First-principles data

crystal  symmetry  case  method  remark  result  experiment
trigonal Th2N2S  P-3m1  (11-20) face, 15.9-Å-thick slab  HISS+SOC  -  theoretical minimum vertical band gap 2.665 eV  -
monoclinic IrAsTe  P21/c  -  HSE06  -  theoretical minimum vertical band gap 1.253 eV  -
BeHgZnS3  Imm2  (100) surface, 5.6 Å film  HSE06  -  theoretical minimum vertical band gap 2.394 eV  -
tetragonal In4AlP4Sb  I-4m2  (100) face, 8.4-Å-thick slab  r2SCAN  -  theoretical minimum vertical band gap 1.058 eV  -
rhombohedral Al5As2Sb3  R3m  (11-20) face, 4.2-Å-thick slab  HISS  -  theoretical minimum vertical band gap 2.603 eV  -
orthorhombic Hf2SSe3  Pmn21  sheet, 2 layers thick  HISS  -  theoretical minimum vertical band gap 1.690 eV; harmonic mean of the directional hole effective masses 0.213 m_e  bulk Hf2SSe3 (alloy, P-3m1): band gap 1.35 eV (300 K, optical absorption edge)
monoclinic Ba2SiO2S2  P21/m  (010) face, 15.1-Å-thick slab  r2SCAN+D4  doubtful: the cell isn't fully relaxed  theoretical minimum vertical band gap 3.713 eV  -
rhombohedral MgTi3O6  R-3  (11-20) face, 5.2-Å-thick slab  HSE06  -  theoretical minimum vertical band gap 1.613 eV  -
monoclinic Cs2TlAs  P21/m  (010) face, 9.9-Å-thick slab  HSE06  -  theoretical minimum vertical band gap 0.984 eV  -
SrCeN2  R-3m  -  r2SCAN  -  theoretical minimum vertical band gap 1.524 eV  -
tetragonal Tl2HgSiSe4  I-42m  (100) face, 11.9-Å-thick slab  HSE06  -  theoretical minimum vertical band gap 1.573 eV  -
monoclinic Zr2NiS4  Cm  -  r2SCAN  -  theoretical minimum vertical band gap 0.182 eV  -
orthorhombic NbSiC2  Pmn21  (100) face, 6.3-Å-thick slab  HISS  -  theoretical minimum vertical band gap 0.803 eV  -
tetragonal Ba2Se3  I41md  (110) face, 10.7-Å-thick slab  HSE06  -  theoretical minimum vertical band gap 2.057 eV  -
monoclinic NaSbS2  C2/c  (001) surface, 14.2 Å film  r2SCAN+rVV10+SOC  -  theoretical minimum vertical band gap 1.032 eV  NaSbS2 (alloy, Fm-3m): smallest direct gap 2.0 eV (film, optical absorption)
In5AsSb4  Cm  (010) surface, 6.8 Å film  HSE06  -  theoretical minimum vertical band gap 1.114 eV  -
Cs2SnBr4I2  I4/mmm  -  r2SCAN  -  theoretical minimum vertical band gap 1.139 eV  Cs2SnBr4I2 (alloy, Fm-3m): band gap 1.63 eV (film, from diffuse reflectance spectra)
trigonal Li6NCl3  P-3m1  (11-20) face, 7.2-Å-thick slab  TASK  doubtful  theoretical minimum vertical band gap 3.079 eV  -
monoclinic NaAgF2  C2/m  (100) face, 5.4-Å-thick slab  r2SCAN  -  theoretical minimum vertical band gap 3.148 eV  -
monoclinic Sr2Sc2O5  C2/m  (010) face, 6.2-Å-thick slab  HSE06  -  theoretical minimum vertical band gap 3.955 eV  -
delafossite ScCuO2  R-3m  (11-20) face, 4.8-Å-thick slab  HISS  -  theoretical minimum vertical band gap 3.932 eV  bulk ScCuO2 (3-layer polytype, R-3m): optical gap 3.88 eV (powder, UV-vis absorption spectra)
triclinic ScSeS  P-1  (100) face, 11.2-Å-thick slab  HSE12  -  theoretical minimum vertical band gap 1.889 eV  -
orthorhombic yttrium sulfide  Pnma  (010) face, 5.7-Å-thick slab  HSE06  -  theoretical minimum vertical band gap 2.848 eV  bulk Y2S3 (monoclinic, P21/m): band gap 2.58 eV
orthorhombic BaYNO  Pca21  -  HISS  -  theoretical minimum vertical band gap 3.364 eV  -